Formula	Symmetry	Case	Theory	Remark	Result	experiment
AgMo	Cmmm, orthorhombic	+2.4% axial strain in the [100] direction	PBEsol	-	volume 16 Å³ per atom	-
ordered Ga₀.₅Al₀.₅N	R3m, rhombohedral	shear strain of +6.75% between the [112̄0] and [11̄00] directions	GW (G0W0 from PBE)	-	calculated band gap 3.8 eV	-
Au2ClBr	Amm2	-	PBE	doubtful: it relaxed to a cell whose proportions differ from the given one's by over 8%	energy of formation 0.1 eV per atom	-
Sc₃BSn	Pm3̄m, cubic	-	PBE	-	density 4.356 g/cm³; mean distance to the nearest neighbour 2.520 Å; lattice constant a 4.654 Å; mean distance from the Sn site to its 12 nearest neighbours 3.291 Å	a = 4.571 Å (diffraction)